Calculated properties

r2SCAN run on rhombohedral Mg3Hg4S5Se2 (space group R3m) finished: formation energy = -0.8 eV per atom
PBEsol run on cubic ZnHfF6 (space group Fm-3m) finished: bulk modulus = 91 GPa
DD-RSH-CAM run on MgZn4SeTe4 (space group Imm2) finished: calculated band gap = 2.6 eV
LDA run on cubic NiGe (nickel monogermanide) (space group P2_13), using the RhGe cell parameters (remark: doubtful: the average over energy may be far from the value at the Fermi level itself, and can even change the other way) finished: density of states within about 0.2 eV of the Fermi level = 0.476 states/eV per atom
HSE06 run on rhombohedral SbInF6 (space group R-3) (remark: doubtful: it relaxed to a cell whose proportions differ from the given one's by over 8%) finished: formation energy = -2.4 eV per atom
SevenNet-l3i5 (machine-learned potential) run on orthorhombic HfZr2TiN4 (space group Pmm2) finished: bulk modulus = 267 GPa
r2SCAN run on ScCu4Cd (space group F-43m), +1.2% biaxial strain in the (110) plane finished: lowest optical phonon at the zone centre (negative if imaginary) = 111.2 cm⁻¹
PET-OMAD-S (machine-learned potential) run on hcp elemental sodium finished: elastic constant C44 = 2.73 GPa, Poisson's ratio (Hill average) = 0.347, longitudinal speed of sound in a polycrystal = 3.341 km/s, transverse speed of sound in a polycrystal = 1.618 km/s, elastic Debye temperature = 163.3 K; vs experiment: Debye temperature = 159 K (hcp, calorimetric); Na (Im-3m): longitudinal speed of sound = 3310 m/s, or 3.31 km/s (293 K), transverse speed of sound = 1620 m/s; Na (bcc, Im-3m): Poisson's ratio = 0.34 (298 K)
r2SCAN run on orthorhombic BeCd4STe4 (space group Imm2) finished: highest zone-centre vibration of the computed cell = 453.1 cm⁻¹
r²SCAN+D4 run on Ga2B4N3P3 (space group C222) (remark: doubtful: it includes the strain energy of another functional's geometry) finished: formation energy = -0.3 eV per atom
RS-DDH run on orthorhombic SnS (stannous sulfide) (space group Pnma), +2.4% uniaxial deformation along [001], cell otherwise fixed finished: calculated band gap = 0.9 eV; vs experiment: unstrained SnS (alpha-SnS, orthorhombic Pnma): band gap = 1.05 eV
r2SCAN run on monoclinic LaBiInS4Cl (space group Cm) finished: density = 5.394 g/cm³, mean distance to the nearest neighbour = 2.659 Å, lattice constant a = 12.48 Å, lattice constant b = 4.013 Å, lattice constant c = 8.438 Å, β of the conventional cell = 114.2 °
HSE06 run on Sc2PdAg (space group P4/mmm) finished: elastic Debye temperature = 294.4 K
r2SCAN run on monoclinic AlGaV2O8 (space group C2/m) finished: volume = 11 Å³ per atom
PBEsol run on chalcopyrite magnesium silicon arsenide (space group I-42d) finished: elastic constant C33 = 67.96 GPa, elastic constant C44 = 40.96 GPa, Poisson's ratio (Hill average) = 0.311, longitudinal speed of sound in a polycrystal = 5.238 km/s, transverse speed of sound in a polycrystal = 2.742 km/s, elastic Debye temperature = 319.3 K
r²SCAN+D3(BJ) run on orthorhombic SbN2F5 (space group Immm) (remark: without LO-TO splitting) finished: highest zone-center phonon = 2421 cm⁻¹
AM05 run on SrLu2S2H4 (space group I4/mmm) finished: volume = 14 Å³ per atom
r2SCAN run on orthorhombic Sb2OSe2 (space group Cmc2_1) (remark: doubtful) finished: mean electronic relative permittivity = 15.10, long-wavelength refractive index (mean over directions) = 3.886
optB88-vdW run on rhombohedral Sn4PbSi3 (space group R3m) finished: formation energy = 0.2 eV per atom
r2SCAN run on LiNbO3-type zinc tin trioxide (space group R3c), [1-100] axis strained uniaxially by +3% finished: static dielectric constant = 17
HISS+SOC run on hexagonal BaSr (space group P6_3/mmc) (remark: doubtful) finished: mean Fermi velocity = 2.580 10⁵ m/s
LDA run on tetragonal Sr2SeH2 (space group I4/mmm), +4.5% [110]/[001] shear strain (remark: without LO-TO splitting) finished: highest zone-center phonon = 953 cm⁻¹
r2SCAN run on trigonal In5AlP4As2 (space group P3m1), (0001) biaxial strain, ε = +2.4% finished: lowest optical phonon at the zone centre (negative if imaginary) = 33.81 cm⁻¹
rev-vdW-DF2 run on monoclinic SnSTe (space group C2/m), (100) biaxial strain, ε = -1.6% finished: density of states within about 0.2 eV of the Fermi level = 0.227 states/eV per atom, energy relative to the unstrained cell = 3.842 meV/atom, mean in-plane stress, positive in tension = -1.421 GPa